DFT results

TiNbC2 [R-3m] / DFT-r2SCAN / average volume per atom: 10.7 Å3/atom
Ga6Ni2Co4Y [Immm] / DFT-PBE / average volume per atom: 13.7 Å3/atom
trigonal lithium niobate / DFT-PBE / average volume per atom: 10.9 Å3/atom; vs measured: volume 10.62 Å³/atom (293 K, diffraction)
AlIn5P6 [Cm], uniaxially strained by -1% along [001] / DFT-PBEsol / average volume per atom: 24.4 Å3/atom
NiPtGeSi [Pm] / DFT-PBE / average volume per atom: 14.6 Å3/atom
Cd3S2Se [P3m1], -3% equibiaxial strain in (0001) / Stillinger-Weber (force field) / average volume per atom: 24.6 Å3/atom
PtTi3Si4 [Pm] / MACE-MPA-0 (machine-learned potential) / average volume per atom: 14.6 Å3/atom
ScY2LaO6 [P3m1] / MACE-MPA-0 (machine-learned potential) / average volume per atom: 13.9 Å3/atom
YBe2N2Cl [P-6m2] / DFT-PBE / average volume per atom: 11.9 Å3/atom
ZrSi4Ge5 [I-4m2] / DFT-PBEsol / average volume per atom: 22.5 Å3/atom
GeBiGaS4 [I-4m2] / DFT-PBEsol / average volume per atom: 21.8 Å3/atom
sodium orthostannate [P-1] / PET-MAD-S 1.6+D3(BJ) (machine-learned potential) / average volume per atom: 14.5 Å3/atom; vs measured: volume 15.05 Å³/atom (293 K, diffraction)
MgCd7Se3Te5 [Cm], +0.5% uniaxial strain along [010] / DFT-PBE / average volume per atom: 33.5 Å3/atom
α-tin, -0.75% equibiaxial strain in (001) / GFN1-xTB (tight binding) / average volume per atom: 34.3 Å3/atom; vs measured: unstrained Sn (Fd-3m): volume 34.19 Å³/atom (diffraction)
gallium antimonide / DFT-r2SCAN / average volume per atom: 28.7 Å3/atom
Pb2ZrGeO6 [Amm2], -1.2% biaxial strain in the (100) plane / DFT-PBEsol / average volume per atom: 13.3 Å3/atom
VCdCsF6 [Imma] / PBE+U / average volume per atom: 18.5 Å3/atom
SnPtSe4 [P-3m1] / PBE+D3(BJ) / average volume per atom: 22.5 Å3/atom
SrHfCu2Sb4 [P4mm], at 2 GPa / MACE-MPA-0 (machine-learned potential) / average volume per atom: 22.9 Å3/atom
In2CuAg5 [Pmm2] / PET-MAD-S 1.6 (machine-learned potential) / average volume per atom: 17.6 Å3/atom
NiAs-type titanium arsenide, +0.8% equibiaxial strain in (0001) / DFT-PBEsol / average volume per atom: 17.3 Å3/atom
CdHgZnTe3 [Cm] / DFT-PBE / average volume per atom: 34.0 Å3/atom
VNbN2 [P4/mmm] / DFT-PBEsol / average volume per atom: 9.6 Å3/atom
Au2In [P63/mmc] / PET-OMat-S (machine-learned potential) / average volume per atom: 19.8 Å3/atom